First-principles data

Crystal, Symmetry, Method, Result, measured
orthorhombic BaAg2HfSe4, No. 23, PET-OMat-S+D3(BJ) (machine-learned potential), compression modulus 36 GPa, -
macedonite (lead(II) titanate), -, SCAN, mean atomic volume 12.9 Å^3/atom, "volume = 12.66 Å³/atom (90 K, diffraction)"